| Crystal | Space group | Case | Theory | Result | experiment |
|---|---|---|---|---|---|
| KMnCrO4F | Pna21, No. 33 | - | DFT (r2SCAN) | magnetic moment 0.0 Bohr magnetons per atom | - |
| ZnAu2O2 | P41212 | - | DFT (r2SCAN) | magnetic moment 0.0 Bohr magnetons per atom | - |
| Ti2Ni | Fd-3m, No. 227 | - | DFT (r2SCAN) | shear modulus G 51 GPa; E 137 GPa | - |
| Pt2TiO6(3 1 0) surface | Pnn2, No. 34 | - | DFT (r2SCAN) | surface energy per unit area 1.4 J/m^2 | - |
| ordered NiGe0.5Si0.5 | P21/m, No. 11 | - | DFT (r2SCAN) | formation energy per atom -0.4 eV per atom | - |
| RbAgSiTe3 | P213, No. 198 | - | r2SCAN+rVV10 | formation energy per atom -0.4 eV per atom | - |
| NaLiTe | Pnma, No. 62 | - | r2SCAN+rVV10 | magnetic moment 0.0 Bohr magnetons per atom | - |
| full-Heusler Fe2TiGe | Fm-3m | - | DFT-PBEsol | shear modulus G 139 GPa; E 349 GPa | - |
| Hf2O | P-31m | - | DFT-PBEsol | incompressibility 186 GPa | - |
| Ru3OsSi4 | Im-3m, No. 229 | - | DFT-PBEsol | 300 K resistivity of 8-nm-wide square nanowires calculated with spin-orbit interaction 26.2 μΩ·cm | - |
| Y5Mo2O12 | C2, No. 5 | - | r2SCAN+U | thermal-conductivity-weighted median phonon mean free path Λ50 at 300 K (Boltzmann transport, r2SCAN with Hubbard U) 10.6 nm; four-phonon contribution to the total scattering rate of heat-carrying phonons at 300 K (BTE, r2SCAN+U) 8.0 % | - |
| Pb4Sn2NbAsO13 | C2 | (011) surface | DFT (r2SCAN) | surface energy per unit area 0.9 J/m^2 | - |
| Ba12Hf6Zr5TiO36 | Pmmm | - | DFT-PBEsol | incompressibility 167 GPa | - |
| AgSbO3 | F-43m, No. 216 | temperature: 300 | DFT (r2SCAN) | phonon thermal conductivity along the c axis at 300 K from r2SCAN Boltzmann transport calculations 1.57 W/m-K | - |
| MgAlAsSe | Pmm2, No. 25 | - | hybrid DFT (HSE06) | formation energy per atom -1.0 eV per atom | - |
| HfSe3 | P21/m | - | rev-vdW-DF2 | theoretical bandgap 0.0 eV | optical gap = 1.02 eV (ZrSe3 type, diffuse reflectance spectroscopy) |
| LaBiOSe2 | P4/nmm | - | r2SCAN+rVV10 | crystal density 6.96 g cm⁻³; formation energy ΔEcp relative to the most competing phases -5 meV per atom; E_coh 4.93 eV per atom | - |
| MnP-type NiGe | - | - | DFT (r2SCAN) | formation energy per atom -0.3 eV per atom | - |
| Li9O4 | P-31m | element: O | harmonic phonons in HSE06 (as a correction to r2SCAN's) | lowest ω_opt(Γ) from HSE06 (< 0 if imaginary) 202 cm-1; HSE06 hybrid-functional frequency of the top Gamma-point mode excluding the LO shift 660 cm-1; phonon ω_min over cell-doubling q (HSE06, < 0 if imaginary) 123 cm-1; minimum phonon frequency ω_min from the HSE06 hybrid functional (negative if imaginary, otherwise 0) 0 cm-1; upper limit of the phonon spectrum calculated with HSE06 714 cm-1; HSE06 mean phonon frequency ⟨ω⟩ 425 cm-1 | - |
| Ra6YAc(BO3)6 | R-3, No. 148 | - | PBE0 | theoretical bandgap 6.3 eV | - |
| Mg2SiO4 | P-3m1, No. 164 | - | DFT (r2SCAN) | incompressibility 125 GPa | Mg2SiO4 (forsterite, Pnma): bulk modulus = 125 GPa (polycrystal, 298 K, adiabatic, ultrasonic interferometry) |
| AgCu2TaTe4 | P-42m | temperature: 300 | derived from AMSET without the carriers' screening of phonons (r2SCAN's bands fitted to HSE06's, with spin-orbit coupling), and from the phonons' Boltzmann equation (r2SCAN) | ZT_max (n-type, T = 600 K, κph scaled from 300 K) 0.65 | - |
| NaReO4 | I41/a | - | hybrid DFT (HSE06) | theoretical bandgap 5.0 eV | - |
| α-MgAgSb | - | - | hybrid DFT (HSE06) | theoretical Eg (direct) 0.75 eV; theoretical band-gap energy (incl. SOC) 0.28 eV | band gap = 0.16 eV (estimate from experiment) |
| LaIr2 | Fd-3m, No. 227 | - | r2SCAN, with independent particles | film k at 193 nm 2.28; n (film, λ = 193 nm) 1.39; layer thickness d (OD = 3, λ = 193 nm) 48 nm | - |
| Ti4NbCN4 | P63/mmc | - | DFT (r2SCAN) | V/N 10 Å3/atom | - |
| half-Heusler ZrNiGe | F-43m, No. 216 | - | DFT-PBEsol | magnetic moment 0.0 Bohr magnetons per atom | - |
| Zn4Ga5Al3O16 | Pmma, No. 51 | - | DFT (r2SCAN) | crystal density 5.61 g cm⁻³; formation energy ΔEcp relative to the most competing phases 5 meV per atom; E_coh 5.04 eV per atom | - |
| MgZnIn4Ge2P8 | P-42m | - | DFT (r2SCAN) | crystal density 4.19 g cm⁻³; formation energy ΔEcp relative to the most competing phases 23 meV per atom; E_coh 3.32 eV per atom | - |
| CdS2 | P63/mmc | - | r2SCAN+D4 | crystal density 3.95 g cm⁻³; formation energy ΔEcp relative to the most competing phases 469 meV per atom | - |
| Ga2Te3 | I-42d | (112) surface | r2SCAN+rVV10 | surface energy per unit area 0.4 J/m^2 | - |
| full-Heusler Sr2AuBi | - | - | r2SCAN+rVV10 | formation energy per atom -1.0 eV per atom | - |